Simulation summary

1. Si3CGe2 in I-4m2, #119: PBEsol V/N 17.0 Å³/atom
2. AgTaS3 in Cmcm, #63: PBEsol V/N 17.9 Å³/atom [lab value: volume 18.39 Å³/atom (diffraction)]
3. anticotunnite Li2S, (100) biaxial strain, ε = -0.5%: r2SCAN V/N 14.3 Å³/atom [lab value: unstrained Li2S (Fm-3m): volume 15.62 Å³/atom (diffraction)]
4. shcherbinaite (V2O5): r2SCAN V/N 12.7 Å³/atom [lab value: volume 12.65 Å³/atom (diffraction)]
5. Cs4AuHCl2 in P2/m, #10: HSE06 V/N 43.7 Å³/atom
6. Hf3TaRh2 in P4/mmm, #123: rev-vdW-DF2 V/N 17.9 Å³/atom
7. Ti2Te in P63/mmc, #194: LDA V/N 19.0 Å³/atom
8. HfPt in P4/nmm, #129: r2SCAN V/N 18.9 Å³/atom [lab value: HfPt (Pm-3m): volume 16.85 Å³/atom (diffraction)]
9. BaRuAs in P4/nmm, #129, (001) biaxial strain, ε = -1%: WC (remark: doubtful: it relaxed to a cell whose proportions differ from the given one's by over 8%) V/N 26.5 Å³/atom
10. B2Cl3I3 in Pm: PET-OMat-S+D3(BJ) (machine-learned potential) V/N 33.7 Å³/atom
11. Hf2Zr4B3C in C2, #5: PBEsol V/N 16.1 Å³/atom
12. CaSc2Pd3 in P4/mmm: TM V/N 19.0 Å³/atom
13. Ta2TiN3 in Cm, #8: PBEsol V/N 10.3 Å³/atom
14. Ti2TaC2 in C2/c, #15: HSE06 V/N 12.3 Å³/atom
15. CuSbTe in Pnma, #62: HSE06 V/N 28.8 Å³/atom
16. Sr3PbO4 in Amm2, #38: PET-OMat-S (machine-learned potential) V/N 17.9 Å³/atom
17. Lu2ScF9 in R-3, #148: r2SCAN V/N 13.2 Å³/atom
18. arsenopyrite-type IrN2, [010] axis strained uniaxially by -1.2%: SevenNet-l3i5 (machine-learned potential) V/N 9.3 Å³/atom
19. Ga4NP2Bi in R3m, #160: SevenNet-l3i5 (machine-learned potential) (remark: doubtful: it relaxed to a cell whose proportions differ from the given one's by over 8%) V/N 20.7 Å³/atom
20. BaSb2As2O11 in R-3m, #166: MS0 V/N 15.7 Å³/atom
21. rock-salt BaO in Fm-3m: r2SCAN V/N 21.3 Å³/atom
22. MgZnGe2As4 in I-4, #82: r2SCAN V/N 23.6 Å³/atom
23. CdMgSSe in Cm, #8: PBEsol V/N 25.3 Å³/atom
24. Mg3ZnO4 in Pmmm, #47, (001) biaxial strain, ε = +1.2%: PBEsol V/N 9.6 Å³/atom